Computed values

cubic Be1 O2 (space group Pa-3) | r²SCAN | ρ$_{calc}$ 3.469 g cm⁻³ | average distance from each atom to its closest neighbor 1.585 Å | lattice parameter a 4.282 Å | average of the 6 shortest interatomic distances from the Be site 1.819 Å
tetragonal Al2 Pd1 Se4 (space group P-42m) | r²SCAN | ρ$_{calc}$ 4.653 g cm⁻³ | average distance from each atom to its closest neighbor 2.416 Å | lattice parameter a 5.273 Å | unit-cell edge length c 6.113 Å | average of the 4 shortest interatomic distances from the Pd site 2.511 Å
monoclinic Nb1 Si4 Ti2 Zr1 (space group Pm) | HSE | electronic density of states near the Fermi level (within about 0.2 eV) 0.390 states/eV per atom
monoclinic Al2 In1 P2 Sb1 (space group Cm), uniaxial strain ∥ [100]: +2.4% | GGA-PBEsol | mean atomic volume 24.9 Å³ per atom
trigonal ordered LiNbSe$_{1.5}$S$_{0.5}$ (space group P3m1), uniaxial strain ∥ [11-20]: +3%, transverse dimensions constant | r²SCAN | strain energy 7.915 meV atom⁻¹ | σ$_{uniaxial}$ (tensile > 0) 4.630 GPa
LaHfN2 (space group R-3m) | GGA-PBEsol | softest optical mode frequency at q = 0 (negative if unstable) 104.2 cm^-1 | e-ph resistivity at 300 K (I ∥ ab) 14.17 uOhm cm | phonon-limited resistivity along the c axis at 300 K 20.67 uOhm cm | electron-phonon mass enhancement parameter λ 0.435 | electron mean free path at 300 K 8.746 nm
rhombohedral H6 Pd1 Pt1 (space group R-3), (10-10) plane strained biaxially by +1.6% | HSE | electronic density of states near the Fermi level (within about 0.2 eV) 0.107 states/eV per atom | strain energy 0.921 meV atom⁻¹ | half-trace of the in-plane stress tensor (compression negative) 1.056 GPa
CdZn3S4 (space group R3m), at 3 GPa | DD-r2SCANH | calculated minimum direct energy gap 3.363 eV [experiment: Cd0.25Zn0.75S (alloy, P63mc): band gap 3.2 eV (film, optical absorption)]